γ-lithium aluminium oxide by SevenNet-l3i5+D3(BJ) (machine-learned potential) => mean atomic volume 10.5 A^3/atom; vs lab value: volume = 10.52 Å³/atom (diffraction)
CuGaSe2 (P-4m2) by LDA => mean atomic volume 21.1 A^3/atom; vs lab value: CuGaSe2 (I-42d): volume = 21.76 Å³/atom (293 K, diffraction)
LaRu₂P₂ (I4/mmm, No. 139) by PBE => mean atomic volume 17.8 A^3/atom
GeS2 (Fdd2) by PBE => mean atomic volume 29.4 A^3/atom; vs lab value: volume = 24.82 Å³/atom (diffraction)
Mg₂La₁₂InPb (P1, No. 1) by PW91 => mean atomic volume 34.1 A^3/atom
TaCr₂ (P6₃/mmc, No. 194) by PET-OMat-S (machine-learned potential) => mean atomic volume 13.9 A^3/atom; vs lab value: volume = 14.11 Å³/atom (diffraction)
NaCl-type tin monoarsenide by PBE+D3(BJ) => mean atomic volume 23.5 A^3/atom
titanium(III) phosphide (P6₃/mmc, No. 194) by PET-OMat-S (machine-learned potential) => mean atomic volume 15.5 A^3/atom
In₆Al₂Te₇S (Amm2, No. 38) by MACE-MPA-0 (machine-learned potential) => mean atomic volume 32.1 A^3/atom
NiCuZn₂ (P4/mmm, No. 123) by PBE => mean atomic volume 12.5 A^3/atom
spinel magnesium indate (Fd-3m, No. 227) by r2SCAN+D4 => mean atomic volume 12.7 A^3/atom
HfZrGe₂O₈ (I-4, No. 82) by r2SCAN => mean atomic volume 10.4 A^3/atom
Rh2O3(II)-type diindium trioxide by r2SCAN+D3(BJ) => mean atomic volume 12.2 A^3/atom; vs lab value: In2O3 (R-3c): volume = 12.61 Å³/atom (diffraction)
dibismuth tritelluride (R-3m, No. 166) by GFN1-xTB (tight binding) => mean atomic volume 30.6 A^3/atom; vs lab value: volume = 33.95 Å³/atom (diffraction)
HfNbS4 (P2/m) by rev-vdW-DF2 => mean atomic volume 20.4 A^3/atom
hafnium zirconate (P2₁/m, No. 11) by PBEsol => mean atomic volume 11.0 A^3/atom
MgGeP2 (I-42d) by SevenNet-0 (machine-learned potential) => mean atomic volume 22.6 A^3/atom
TaSnSi₈C₁₀ (Pm, No. 6) by MACE-MPA-0 (machine-learned potential) => mean atomic volume 11.5 A^3/atom
SnGeSi₄O₁₂ (C2, No. 5) by PBE => mean atomic volume 11.9 A^3/atom
GaAlNAs (P3m1) by PBE => mean atomic volume 17.1 A^3/atom
Sn₂Si₇Ge (Cm, No. 8) by r2SCAN => mean atomic volume 23.0 A^3/atom
CoNiAs₂ (P-3m1, No. 164) by MACE-MPA-0 (machine-learned potential) => mean atomic volume 14.2 A^3/atom
PdNiGe2 (Pmn21) by PBEsol => mean atomic volume 14.6 A^3/atom
TiSiN₂O (P2₁, No. 4) by r2SCAN+D3(BJ)-ATM => mean atomic volume 13.9 A^3/atom
hexagonal close-packed zinc metal by MACE-MPA-0 (machine-learned potential) => mean atomic volume 15.2 A^3/atom; vs lab value: volume = 15.21 Å³/atom (diffraction)
In₆AsP₂Sb₃ (P31m, No. 157) by PBE => mean atomic volume 31.8 A^3/atom
zinc-blende gallium monophosphide (F-43m, No. 216) by r2SCAN => mean atomic volume 20.2 A^3/atom; vs lab value: volume = 20.24 Å³/atom (diffraction)
AuPdZn₂ (Fm-3m, No. 225) by PBE => mean atomic volume 15.3 A^3/atom
scandium orthoaluminate (R-3c, No. 167) by RPBE => mean atomic volume 9.9 A^3/atom; vs lab value: ScAlO3 (Pnma): volume = 9.30 Å³/atom (293 K, diffraction)
ZrTi₂ (P-6m2, No. 187) by SevenNet-l3i5 (machine-learned potential) => mean atomic volume 19.4 A^3/atom
HfSnGeSi3N8 (Pm) by PBEsol => mean atomic volume 12.5 A^3/atom
NaLiNb₂O₆ (R3, No. 146) by r2SCAN => mean atomic volume 11.3 A^3/atom